Computed values

* MnBe in No. 221: PBE cell volume per atom 9.9 Å^3/atom
* Zr6Fe14Co8Zn in No. 225: r²SCAN cell volume per atom 13.8 Å^3/atom
* LiMnRuCl6 in No. 149: r2SCAN+U+rVV10 cell volume per atom 20.9 Å^3/atom
* SrLaRu2O6 in No. 139: r²SCAN cell volume per atom 12.4 Å^3/atom
* AcAg3(PO4)3 in No. 226: r²SCAN cell volume per atom 14.7 Å^3/atom
* CsAgAu2Te2 in No. 66: r2SCAN+rVV10 cell volume per atom 31.3 Å^3/atom
* KPbBrF2 in No. 107: r2SCAN+rVV10 cell volume per atom 21.9 Å^3/atom
* Ni2FeSe2 in No. 5: r²SCAN cell volume per atom 15.6 Å^3/atom
* Cs2SrF4 in Pbam: r²SCAN cell volume per atom 23.9 Å^3/atom
* Th8UP in No. 139: r²SCAN cell volume per atom 32.0 Å^3/atom
* monteponite (CdO): r²SCAN cell volume per atom 13.0 Å^3/atom; vs measured: volume = 12.95 Å³/atom (diffraction)
* PrIr2B2 in No. 70, no spin: PBE cell volume per atom 15.3 Å^3/atom
* Mn3PtN in No. 129: r2SCAN+rVV10 cell volume per atom 12.7 Å^3/atom; vs measured: Mn3PtN (Pm-3m): volume = 12.53 Å³/atom (diffraction)
* Th3CoNi2Ga3 in No. 189: r²SCAN cell volume per atom 18.9 Å^3/atom
* ilmenite-type NaNbO3 in R-3: r2SCAN+rVV10 cell volume per atom 12.6 Å^3/atom; vs measured: volume = 12.83 Å³/atom (diffraction)
* V2Tc2O9 in No. 12: r2SCAN+U cell volume per atom 13.4 Å^3/atom